delafossite CuCrO2: calculated and measured properties

Bulk modulus: calculated: PBE 150 GPa; r²SCAN+U+rVV10 174 GPa; r2SCAN 173 GPa; B3LYP 162 GPa; MS2 171 GPa; BLYP, Reuss's bound, as under hydrostatic pressure 130 GPa; AM05, Reuss's bound, as under hydrostatic pressure 124 GPa; PBE0 173 GPa; revPBE 142 GPa; PBEsol 159 GPa; RPBE, Reuss's bound, as under hydrostatic pressure 126 GPa; HSE06 172 GPa; SCAN, Reuss's bound, as under hydrostatic pressure 164 GPa; LDA 160 GPa | expt.: 156.7 GPa (powder, high-pressure X-ray diffraction)
Formation energy: calculated: vdW-DF2 -1.769 eV/atom; LDA -1.596 eV/atom; PBE+U -1.737 eV/atom; PBE0 -1.73 eV/atom; r²SCAN0 -1.918 eV/atom; r²SCAN+rVV10 -1.793 eV/atom; HSE06 -1.719 eV/atom; PBE -1.424 eV/atom; vdW-DF3-opt2 -1.578 eV/atom; BLYP -1.587 eV/atom; r²SCAN+D4 -1.803 eV/atom; revPBE+D3 -1.281 eV/atom; PBEsol -1.438 eV/atom; r2SCAN -1.762 eV/atom | expt.: -670.8 kJ/mol, or -1.738 eV/atom (formation enthalpy, delafossite 3R, powder, 298 K, third-law analysis of literature emf data with measured heat capacity)
Lattice constant a: calculated: vdW-DF-cx 2.909 Å; PBE0 2.979 Å; RPBE 3.016 Å; vdW-DF2 3.054 Å; PBEsol 2.895 Å; HSEsol 2.945 Å; r2SCAN 2.959 Å; vdW-DF3-opt2 2.929 Å; LDA 2.808 Å; revPBE 3.004 Å; PBE 2.97 Å; r²SCAN+rVV10 2.943 Å; r²SCAN+D3 2.943 Å; HSE06 2.98 Å | expt.: 2.974 Å (3-layer polytype, powder X-ray diffraction)
Curie-Weiss temperature: calculated: r²SCAN+U -42 K | expt.: -199 K; -211 K (for Cr)
Volume: calculated: LDA 9.85 Å³/atom; PBEsol 10.44 Å³/atom; r2SCAN 10.82 Å³/atom; PBE0 10.92 Å³/atom; r²SCAN+D3 10.7 Å³/atom; PBE 11.03 Å³/atom; RPBE 11.43 Å³/atom; HSEsol 10.6 Å³/atom; r²SCAN+rVV10 10.7 Å³/atom; vdW-DF2 11.81 Å³/atom; vdW-DF3-opt2 10.73 Å³/atom; AM05 10.48 Å³/atom; MACE-MPA-0 (machine-learned potential) 11.57 Å³/atom; HSE06 10.93 Å³/atom | expt.: 10.91 Å³/atom (diffraction)
Band gap: calculated: PBE 1.34 eV; PBEsol with ACBN0's U's 2.03 eV; MS2 1.94 eV; r2SCAN 1.95 eV; PBE0 4.05 eV; revPBE+D3 1.36 eV; r²SCAN+U+rVV10 2.37 eV; r²SCAN+rVV10 1.95 eV; optB88-vdW 1.44 eV; SCAN 2.11 eV; vdW-DF2 1.52 eV; HSE06 3.27 eV; PBEsol 0.91 eV; LDA 1.00 eV | expt.: 3.2 eV